Computed values

[DFT (PBEsol)] CuTe, Cl substituting for Te in a sheet, 25% Cl (remark: doubtful): work function = 4.90 eV
[SevenNet-l3i5 (machine-learned potential)] Na5SrCaP3 (No. 119), (100) face, thickness t = 9.9 Å: γ_surf = 0.29 J m-2
[r2SCAN meta-GGA] Sc5Al2InN8 (Cmm2) (remark: doubtful: it includes the strain energy of another functional's geometry): ΔHf = -1.63 eV atom⁻¹
[r2SCAN meta-GGA] alpha-germanium monoselenide, two-dimensional structure, number of layers: 2: theoretical VBM–CBM gap = 1.17 eV [experiment: GeSe (Pnma): band gap 1.26 eV (nanostructure, 4 layers, diffuse reflectance)]